Simulation summary

compound; symmetry; case; functional; remark; calculated smallest direct gap [eV]; expt.
BVO4; I-4; +1.6% uniaxial strain along [110]; vdW-DF; -; 2.795; -
orthorhombic ZrSSe; I2_12_12_1, orthorhombic; -; HSE06@PBE; -; 2.999; -
trigonal W2Mo2S7Se; P3m1, trigonal; at 2 GPa; HSE06@PBE; -; 1.749; -
orthorhombic Sc3AlN4; Cmmm, orthorhombic; +2% uniaxial strain along [001], other dimensions held; DFT (PBE); -; 0.269; -
monoclinic Si5Ge7; Cm, monoclinic; at 3 GPa; HSE06@PBE; -; 0.782; -
InGa3Al2As6; P3m1; -; DFT (PBE); doubtful: the gap is so narrow that the bands may be crossed or inverted; 0.051; -
trigonal CdZnTe2; P3m1, trigonal; at 6 GPa; HSE06@PBE; -; 1.908; -
rhombohedral In2SeS; R3m, rhombohedral; +2.25% shear strain between [1-100] and [0001]; PBE+D3(BJ); -; 0.478; -
YGaN2; Pmc21; -; DFT (LDA); -; 1.332; -
monoclinic In2GaAlO6; Cm, monoclinic; -; DFT (LDA); -; 1.527; -
tetragonal Ca2MoWO8; I-4, tetragonal; -; HSE06@PBE; -; 5.436; -
rock-salt SrTe; -; +1.6% biaxial strain in the (001) plane, other dimensions held; HSE06@PBE; -; 3.265; unstrained SrTe (Fm-3m): smallest direct gap 3.6 eV (optical spectroscopy)
cubic HfSiO4; F-43m, cubic; +1% biaxial strain in the (111) plane; HSE06@PBE; -; 6.343; -
dolomite-type MgCdC2O6; -; -1.5% biaxial strain in the (0001) plane, other dimensions held; HSE06@PBE; -; 6.371; -
orthorhombic HfZrO4; Pban, orthorhombic; -; r²SCANh; -; 5.779; -
Ge3Si3N8; C2; +2.4% biaxial strain in the (010) plane; HSE06@PBE; -; 4.005; -
rhombohedral ZnSnO3; R3c, rhombohedral; -1.2% biaxial strain in the (0001) plane; PBE0@PBE; -; 3.577; unstrained ZnSnO3 (R3c): band gap 3.4 eV
rhombohedral Ga4AlNP4; R3m, rhombohedral; -; PBEsol+D3; -; 0.184; -
WSSe; -; two-dimensional structure; HSEsol; -; 2.393; -
wurtzite MgTe; P63mc; -; LDA (VWN); -; 2.269; band gap 3.49 eV (β, wurtzite, direct)
tetragonal K3NbO8; I-42m, tetragonal; -; HSE06@PBE; -; 5.286; -
monoclinic ZrTi3O8; P2/m, monoclinic; -; hybrid DFT (HSE06); -; 3.587; -
rhombohedral Na2TiMoO6; R3, rhombohedral; -; DFT (PBE); -; 2.038; -
trigonal TiAsCl; P3m1, trigonal; +3% biaxial strain in the (0001) plane; hybrid DFT (HSE06); -; 1.817; -
trigonal Y3GaN4; P3m1, trigonal; at 16 GPa; HSE06@PBE; -; 2.001; -
α-quartz SiO2; P3121; -; MS2; -; 6.587; SiO2 (P42/mnm): optical gap 8.75 eV (single crystal, 290 K, optical absorption threshold)
trigonal B2NP; P3m1, trigonal; -; DFT (PBE); -; 0.942; -
orthorhombic ScNbO4; Pmn2_1, orthorhombic; -1% uniaxial strain along [001]; DFT (LDA); -; 2.535; unstrained ScNbO4 (monoclinic wolframite-type, P2/c): band gap 4.8 eV (powder, UV-vis diffuse reflectance)
monoclinic Li4ScNbN4; P2/m, monoclinic; on the lattice of Li4YNbN4; HSE03; -; 1.762; -
alpha-CsPbI3; Pm-3m, cubic; at 2 GPa; B3LYP; -; 2.045; -
ScCd2InO5; P63/mmc; -; DFT (r2SCAN); -; 1.339; -
trigonal Al3PAs2; P3m1, trigonal; -; HSE06@PBE; -; 2.741; -